{"formula": "Ga3Ru", "sg": "P4_2/mnm", "case": "absolute temperature 600 K", "xc": "r2SCAN", "lattice contribution to the thermal conductivity [W m-1 K-1]": 2.9, "phonon thermal conductivity of the isotopically pure crystal [W m-1 K-1]": 2.9, "κ_lat (grain size 100 nm) [W m-1 K-1]": 2.2, "phononic thermal diffusivity [mm²/s]": 1.2, "heat capacity at constant volume (C_v) [MJ/(m³ K)]": 2.32, "anharmonic phonon linewidth as a percentage of phonon frequency (weighted by heat capacity)": 2.6}
{"formula": "Co2ZnCaF8", "sg": "Cmmm", "case": "absolute temperature 300 K", "xc": "r2SCAN+U", "κ_ph ∥ a [W m-1 K-1]": 3.9, "κ_L along b [W m-1 K-1]": 3.0, "lattice thermal conductivity along the c axis [W m-1 K-1]": 5.1}
{"formula": "CaRb4Br6", "sg": "R-3c", "case": "absolute temperature 300 K", "xc": "r2SCAN+rVV10", "lattice contribution to the thermal conductivity [W m-1 K-1]": 0.38, "phonon thermal conductivity of the isotopically pure crystal [W m-1 K-1]": 0.38, "κ_lat (grain size 100 nm) [W m-1 K-1]": 0.35, "phononic thermal diffusivity [mm²/s]": 0.34, "heat capacity at constant volume (C_v) [MJ/(m³ K)]": 1.11, "anharmonic phonon linewidth as a percentage of phonon frequency (weighted by heat capacity)": 5.4}
{"formula": "Fe4NiMgO8", "sg": "C2/m", "case": "absolute temperature 300 K", "xc": "r2SCAN+U", "κ_ph ∥ a [W m-1 K-1]": 25, "κ_L along b [W m-1 K-1]": 26, "lattice thermal conductivity along the c axis [W m-1 K-1]": 24}
{"formula": "RuIn3", "sg": "P42/mnm", "case": "at 300 K", "xc": "r2SCAN", "lattice contribution to the thermal conductivity [W m-1 K-1]": 3.8, "phonon thermal conductivity of the isotopically pure crystal [W m-1 K-1]": 3.8, "κ_lat (grain size 100 nm) [W m-1 K-1]": 2.4, "phononic thermal diffusivity [mm²/s]": 2.1, "heat capacity at constant volume (C_v) [MJ/(m³ K)]": 1.77, "anharmonic phonon linewidth as a percentage of phonon frequency (weighted by heat capacity)": 1.2, "measured": "thermal conductivity 5.5 W/(m K) (300 K, less the electrons' part, lattice part)"}
{"formula": "SrHfN2", "sg": "P4/nmm", "case": "at 300 K", "xc": "r2SCAN", "lattice contribution to the thermal conductivity [W m-1 K-1]": 6.5, "phonon thermal conductivity of the isotopically pure crystal [W m-1 K-1]": 6.5, "κ_lat (grain size 100 nm) [W m-1 K-1]": 5.0, "phononic thermal diffusivity [mm²/s]": 3.2, "heat capacity at constant volume (C_v) [MJ/(m³ K)]": 2.02, "anharmonic phonon linewidth as a percentage of phonon frequency (weighted by heat capacity)": 2.2}
{"formula": "AlN", "sg": "Fm-3m", "case": "at 300 K", "xc": "r2SCAN", "lattice contribution to the thermal conductivity [W m-1 K-1]": 75, "phonon thermal conductivity of the isotopically pure crystal [W m-1 K-1]": 75, "κ_lat (grain size 100 nm) [W m-1 K-1]": 39, "phononic thermal diffusivity [mm²/s]": 24, "heat capacity at constant volume (C_v) [MJ/(m³ K)]": 3.19, "anharmonic phonon linewidth as a percentage of phonon frequency (weighted by heat capacity)": 0.81, "measured": "AlN (2H, P63mc): thermal conductivity 2.85 W/(cm K)"}
{"formula": "RhGaCoO4", "sg": "P4_122", "case": "absolute temperature 300 K", "xc": "r2SCAN+U", "κ_ph ∥ a [W m-1 K-1]": 34, "κ_L along b [W m-1 K-1]": 34, "lattice thermal conductivity along the c axis [W m-1 K-1]": 34}
{"formula": "Fe3TeO8", "sg": "P2", "case": "at 300 K", "xc": "r2SCAN+U", "lattice contribution to the thermal conductivity [W m-1 K-1]": 11, "phonon thermal conductivity of the isotopically pure crystal [W m-1 K-1]": 11, "κ_lat (grain size 100 nm) [W m-1 K-1]": 6.9, "phononic thermal diffusivity [mm²/s]": 3.8, "heat capacity at constant volume (C_v) [MJ/(m³ K)]": 2.97, "anharmonic phonon linewidth as a percentage of phonon frequency (weighted by heat capacity)": 1.3}
{"formula": "IrCuF6", "sg": "P-1", "case": "absolute temperature 600 K", "xc": "r2SCAN", "κ_ph ∥ a [W m-1 K-1]": 2.9, "κ_L along b [W m-1 K-1]": 1.6, "lattice thermal conductivity along the c axis [W m-1 K-1]": 3.5}
{"formula": "Li2PdP2O7", "sg": "Imma", "case": "at 600 K", "xc": "r2SCAN", "κ_ph ∥ a [W m-1 K-1]": 2.2, "κ_L along b [W m-1 K-1]": 3.3, "lattice thermal conductivity along the c axis [W m-1 K-1]": 1.7}
{"formula": "α-Pd3Nb", "case": "absolute temperature 600 K", "xc": "r2SCAN", "remark": "metallic, and in good metals electrons carry most of the heat; by r2SCAN, their part is 56 W/(m K) at 300 K; the lattice part leaves out scattering by electrons, so may be too high", "lattice contribution to the thermal conductivity [W m-1 K-1]": 4.8, "phonon thermal conductivity of the isotopically pure crystal [W m-1 K-1]": 4.9, "κ_lat (grain size 100 nm) [W m-1 K-1]": 4.2, "phononic thermal diffusivity [mm²/s]": 1.8, "heat capacity at constant volume (C_v) [MJ/(m³ K)]": 2.68, "anharmonic phonon linewidth as a percentage of phonon frequency (weighted by heat capacity)": 1.8}
{"formula": "delafossite LaCuO2", "sg": "R-3m", "case": "at 300 K", "xc": "r2SCAN", "lattice contribution to the thermal conductivity [W m-1 K-1]": 15, "phonon thermal conductivity of the isotopically pure crystal [W m-1 K-1]": 15, "κ_lat (grain size 100 nm) [W m-1 K-1]": 6.3, "phononic thermal diffusivity [mm²/s]": 7.6, "heat capacity at constant volume (C_v) [MJ/(m³ K)]": 1.93, "anharmonic phonon linewidth as a percentage of phonon frequency (weighted by heat capacity)": 2.6}
{"formula": "Na2ReO3", "sg": "P63/mcm", "case": "at 600 K", "xc": "r2SCAN", "κ_ph ∥ a [W m-1 K-1]": 1.8, "κ_L along b [W m-1 K-1]": 1.8, "lattice thermal conductivity along the c axis [W m-1 K-1]": 1.5}
{"formula": "low-temperature germanium disulfide", "sg": "Fdd2", "case": "absolute temperature 300 K", "xc": "r2SCAN+rVV10", "lattice contribution to the thermal conductivity [W m-1 K-1]": 1.0, "phonon thermal conductivity of the isotopically pure crystal [W m-1 K-1]": 1.0, "κ_lat (grain size 100 nm) [W m-1 K-1]": 0.83, "phononic thermal diffusivity [mm²/s]": 0.71, "heat capacity at constant volume (C_v) [MJ/(m³ K)]": 1.43, "anharmonic phonon linewidth as a percentage of phonon frequency (weighted by heat capacity)": 2.1}
{"formula": "Na8HfSb4", "sg": "Fd-3m", "case": "at 300 K", "xc": "r2SCAN+rVV10", "lattice contribution to the thermal conductivity [W m-1 K-1]": 0.95, "phonon thermal conductivity of the isotopically pure crystal [W m-1 K-1]": 0.95, "κ_lat (grain size 100 nm) [W m-1 K-1]": 0.71, "phononic thermal diffusivity [mm²/s]": 0.72, "heat capacity at constant volume (C_v) [MJ/(m³ K)]": 1.32, "anharmonic phonon linewidth as a percentage of phonon frequency (weighted by heat capacity)": 2.9}